First-principles data

Formula  Space group  Case  Functional  Remark  Result  experiment
AuCuSb2  Cmmm, no. 65  -  LDA (VWN)  doubtful  mean Fermi velocity 11.69 10⁵ m/s  -
wurtzite aluminium arsenide  P63mc, no. 186  -  GFN1-xTB (tight binding)  -  bulk modulus 67 GPa  AlAs (zincblende, F-43m): bulk modulus = 77 GPa
barium yttrium niobate (Ba2YNbO6)  Fm-3m, no. 225  +0.75% uniaxial strain parallel to [111]  PET-OMat-S+D3(BJ) (machine-learned potential)  -  volume 15 Å³/atom  unstrained Ba2YNbO6 (Fm-3m): volume = 14.99 Å³/atom (diffraction)
hafnium zirconate (HfZrO4)  P-4m2, no. 115  -  MACE-MPA-0 (machine-learned potential)  -  volume 12 Å³/atom  -
L11 NiCu  R-3m  +2% biaxial strain in the (0001) plane  EAM (force field)  -  volume 12 Å³/atom  -
MoSSe3W  P3m1, no. 156  -  PBE+D3(BJ)  -  volume 19 Å³/atom  -
MgGeN2  P3m1  -1% biaxial strain in the (0001) plane  LDA  -  volume 11 Å³/atom  -
BCNb2  R-3m, no. 166  -  PBEsol  -  density of states within about 0.2 eV of the Fermi level 0.402 states/eV per atom; mean Fermi velocity 4.958 10⁵ m/s  -